DFT results

crystal	symmetry	functional	cell volume per atom [Å3/atom]	experimental value
Y2Ni5P3	Cmc21	DFT (r2SCAN)	14	-
(NH4)2Cu2P6O18·8H2O	P-1, triclinic	r²SCAN+rVV10	9	-
UO2(IO3)2	P21/c, monoclinic	DFT (r2SCAN)	16	volume 16.17 Å³/atom (diffraction)
AgMn(IO3)3	P-1, triclinic	r²SCAN+rVV10	15	volume 15.34 Å³/atom (293 K, diffraction)
Mg6Pb2Ge	Immm	DFT (r2SCAN)	25	-
NbFe5	F-43m, cubic	DFT (r2SCAN)	13	-
Sc5RuAu4	P4/mmm	DFT (r2SCAN)	19	-
C26H22MnN12	P-1, triclinic	r²SCAN+rVV10	10	-
RhCu2Zn6	C2/m	DFT (r2SCAN)	13	-
Sc5Pt9Si7	P-6, hexagonal	DFT (r2SCAN)	16	-
Sc6CrGa2	P-62m, hexagonal	DFT (r2SCAN)	21	-
LiCuV4O12	C2, monoclinic	DFT (r2SCAN)	13	-